[PET-OMAD-S (machine-learned potential)] GaInN₂ (P3m1, no. 156): Hill shear modulus = 66.58 GPa, polycrystalline Young's modulus (Hill) = 174.0 GPa, second-order elastic constant C11 = 240.0 GPa, second-order elastic constant C12 = 109.1 GPa, second-order elastic constant C13 = 89.19 GPa, second-order elastic constant C33 = 300.1 GPa
[LDA] tausonite (strontium titanium oxide), -0.8% biaxial strain parallel to (001): volume per atom = 11.4 Å³ per atom; vs experiment: unstrained SrTiO3 (Pm-3m): volume = 11.91 Å³/atom (diffraction)